With DFT-PBEsol, we obtain for Ti3Co2Si3 [Cmcm] an energy of formation of -0.8 eV per atom.

Calculations on ordered Ta₀.₅Nb₀.₅As [Pc] with DFT-r2SCAN yield an energy of formation of -0.7 eV per atom.

With MACE-MPA-0 (machine-learned potential), we obtain for Ti₂Si [P6̄2m] an energy of formation of -0.7 eV per atom.

Calculations on a sheet of RuTlOCl4 [C2/m] (1 layer) with DFT-r2SCAN (remark: doubtful: it includes the strain energy of another functional's geometry) yield an energy of formation of -0.9 eV per atom.

Calculations on InAl₃As₂Sb₂ [R3m] with DFT (LDA) (remark: doubtful: it includes the strain energy of another functional's geometry) yield an energy of formation of -0.2 eV per atom.

With N12, we obtain for Ru3Rh2CoAl6 [Immm] (remark: doubtful: it includes the strain energy of another functional's geometry) an energy of formation of -0.8 eV per atom.

Calculations on Nb₂WSi₂ [P4/mbm] with SevenNet-0 (machine-learned potential) yield an energy of formation of -0.6 eV per atom.

Calculations on Nb₅Ga₃ [I4/mcm] with DFT-PBEsol yield an energy of formation of -0.4 eV per atom. Experimentally, it has a formation enthalpy of -212 kJ/mol (give or take 0.018, by direct synthesis calorimetry).

Calculations on V₃Al [Cmmm] with DFT-HSE06 (remark: doubtful: it includes the strain energy of another functional's geometry) yield an energy of formation of -0.1 eV per atom.

Calculations on TaMnNi5Rh [Pmmm] with r2SCAN+rVV10 (remark: doubtful: it includes the strain energy of another functional's geometry) yield an energy of formation of -0.3 eV per atom.

With MACE-MPA-0 (machine-learned potential), we obtain for Sc₅In₂Al [I4/mmm] (remark: doubtful: it relaxed to a cell whose proportions differ from the given one's by over 8%) an energy of formation of -0.3 eV per atom.

Calculations on Rh₂Au₃Zn₄ [P3̄m1] with PET-OMat-S (machine-learned potential) yield an energy of formation of -0.3 eV per atom.

With DFT-r2SCAN, we obtain for Y₂HfP₃ [I4/mmm] an energy of formation of -1.7 eV per atom.

Calculations on MgTl2SiTe3Se [Cm] with DFT-PBEsol yield an energy of formation of -0.4 eV per atom.

Calculations on NbSn2Te3SSe2 [Cm] with rVV10 yield an energy of formation of -0.4 eV per atom.

With r2SCAN+D3(BJ)-ATM, we obtain for SrPdIn [P6̄2m] an energy of formation of -0.7 eV per atom.

With SOGGA, we obtain for BaAuAl2Ge [I4mm] (remark: doubtful: it includes the strain energy of another functional's geometry) an energy of formation of -0.6 eV per atom.

Calculations on Bi₃Sb₃S₄Te₅ [P1] with r2SCAN+D3(BJ) yield an energy of formation of -0.3 eV per atom.

Calculations on Ca₄SnP [P4/mmm] with PET-OMat-S (machine-learned potential) yield an energy of formation of -0.7 eV per atom.

Calculations on ZrTa₂C₃ [C2/c] with r2SCAN+rVV10+SOC (remark: doubtful: it includes the strain energy of another functional's geometry) yield an energy of formation of -0.9 eV per atom.

With optB86b-vdW, we obtain for InGeTe₃ [P2₁/m] (remark: doubtful: it includes the strain energy of another functional's geometry) an energy of formation of -0.1 eV per atom.

Calculations on Co₄Ag₄CuRu₃ [Cm] with DFT-HSE06 (remark: doubtful: it includes the strain energy of another functional's geometry) yield an energy of formation of 0.3 eV per atom.

With PET-MAD-S 1.6 (machine-learned potential), we obtain for Ga4BiSb3 [P-43m] an energy of formation of -0.2 eV per atom.

With DFT-r2SCAN, we obtain for YScAg4 [P4/mmm] an energy of formation of -0.3 eV per atom.

Calculations on Rh₂PdSn [I4/mmm] with PET-OMAD-S (machine-learned potential) yield an energy of formation of -0.3 eV per atom.

With DFT-r2SCAN, we obtain for Li2IrSi3 [P63/mmc] an energy of formation of -0.5 eV per atom.

With DFT-PBEsol, we obtain for La₂Cu₃Ga [Fmmm] an energy of formation of -0.3 eV per atom.

With DFT-r2SCAN, we obtain for BaNi2P3 [P21/c] (remark: doubtful: it includes the strain energy of another functional's geometry) an energy of formation of -0.8 eV per atom.

Calculations on GaAl₃P₂As₂ [Amm2] with DFT-HSE06 yield an energy of formation of -0.6 eV per atom.

With TM, we obtain for Al2B6N5P3 [P3m1] (remark: doubtful: it includes the strain energy of another functional's geometry) an energy of formation of -0.5 eV per atom.

With DFT-PBEsol, we obtain for Ta₃Mo [P4/nmm] an energy of formation of -0.1 eV per atom.

With DFT-r2SCAN, we obtain for CeAgGe [P6₃mc] an energy of formation of -0.6 eV per atom.